Calculated properties

Compound & Space group & Theory & Result & experiment \\
\hline
NaScP$_{2}$S$_{6}$ & Fdd2, No. 43 & DFT (r2SCAN) & electron effective mass for density of states calculations 4.44 m0; hole density-of-states effective mass 11.07 m0; minimum CB to CB+1 separation ΔE$_{min}$ around the CBM 0.00 eV; electron effective mass in the lightest direction 1.63 m0; m*$_{e}$ along the heaviest axis 17.56 m0; energy of the lowest opposite-spin conduction state above the conduction band minimum 0.00 eV & - \\
scheelite-type barium tungstate & I4$_{1}$/a, No. 88 & r2SCAN+rVV10 & electron effective mass for density of states calculations 4.04 m0; hole density-of-states effective mass 8.68 m0; minimum CB to CB+1 separation ΔE$_{min}$ around the CBM 0.00 eV; electron effective mass in the lightest direction 1.83 m0; m*$_{e}$ along the heaviest axis 6.72 m0; energy of the lowest opposite-spin conduction state above the conduction band minimum 0.00 eV & - \\
zircon (ZrSiO$_{4}$) & - & r2SCAN+rVV10 & electron effective mass for density of states calculations 10.79 m0; hole density-of-states effective mass 3.39 m0; minimum CB to CB+1 separation ΔE$_{min}$ around the CBM 0.00 eV; electron effective mass in the lightest direction 2.35 m0; m*$_{e}$ along the heaviest axis 11.02 m0; energy of the lowest opposite-spin conduction state above the conduction band minimum 0.00 eV & - \\
NiSiO3 & C2/c & r2SCAN+U, without spin-orbit coupling, at 300 K & electron effective mass for density of states calculations 18.81 m0; hole density-of-states effective mass 4.27 m0 & - \\
RbCuThTe$_{3}$ & Cmcm, No. 63 & r2SCAN+rVV10 & electron effective mass for density of states calculations 0.88 m0; hole density-of-states effective mass 1.19 m0; minimum CB to CB+1 separation ΔE$_{min}$ around the CBM 0.16 eV; electron effective mass in the lightest direction 0.43 m0; m*$_{e}$ along the heaviest axis 1.50 m0; energy of the lowest opposite-spin conduction state above the conduction band minimum 0.00 eV & - \\
Ga$_{2}$GeS & I$\bar{4}$2d, No. 122 & r2SCAN, without spin-orbit coupling, at 300 K & electron effective mass for density of states calculations 0.09 m0; hole density-of-states effective mass 1.76 m0 & - \\
GdBiTe$_{3}$ & R3m, No. 160 & r2SCAN+rVV10 & electron effective mass for density of states calculations 1.28 m0; hole density-of-states effective mass 0.73 m0; minimum CB to CB+1 separation ΔE$_{min}$ around the CBM 0.18 eV; electron effective mass in the lightest direction 0.82 m0; m*$_{e}$ along the heaviest axis 1.11 m0; energy of the lowest opposite-spin conduction state above the conduction band minimum 0.02 eV & - \\
BiInTe & Pnma & DFT (r2SCAN) & electron effective mass for density of states calculations 0.38 m0; hole density-of-states effective mass 1.46 m0; ⟨m$_{h}$*⟩ (r²SCAN) 0.64 m0; minimum CB to CB+1 separation ΔE$_{min}$ around the CBM 0.67 eV; electron effective mass in the lightest direction 0.09 m0; m*$_{e}$ along the heaviest axis 0.85 m0 & - \\
Ca2VO3 & P-3m1 & r2SCAN+rVV10 & electron effective mass for density of states calculations 3.84 m0; hole density-of-states effective mass 24.38 m0; minimum CB to CB+1 separation ΔE$_{min}$ around the CBM 0.00 eV; electron effective mass in the lightest direction 1.31 m0; m*$_{e}$ along the heaviest axis 5.65 m0; energy of the lowest opposite-spin conduction state above the conduction band minimum 0.00 eV & - \\
KNd2AgS4 & Cmcm & r2SCAN+rVV10, without spin-orbit coupling, at 300 K & electron effective mass for density of states calculations 1.38 m0; hole density-of-states effective mass 1.14 m0 & - \\
cubic perovskite strontium titanium oxide & - & DFT (r2SCAN) & electron effective mass for density of states calculations 2.33 m0; hole density-of-states effective mass 5.22 m0; minimum CB to CB+1 separation ΔE$_{min}$ around the CBM 0.00 eV; electron effective mass in the lightest direction 0.69 m0; m*$_{e}$ along the heaviest axis 0.69 m0; energy of the lowest opposite-spin conduction state above the conduction band minimum 0.00 eV & electron mass 1.8 mₑ (roughly, a density-of-states mass, at light doping, below 9 K, from the electronic specific heat, on Nb-doped single crystals) \\
Mg$_{2}$InAsN$_{4}$ & Pmn2$_{1}$, No. 31 & a calculation of effective masses (r2SCAN on HSE06's structure, without spin-orbit coupling) & electron effective mass for density of states calculations 0.22 m0; hole density-of-states effective mass 3.56 m0; avg. m$_{h}$* 2.06 m0; minimum CB to CB+1 separation ΔE$_{min}$ around the CBM 1.87 eV; electron effective mass in the lightest direction 0.19 m0; m*$_{e}$ along the heaviest axis 0.25 m0 & - \\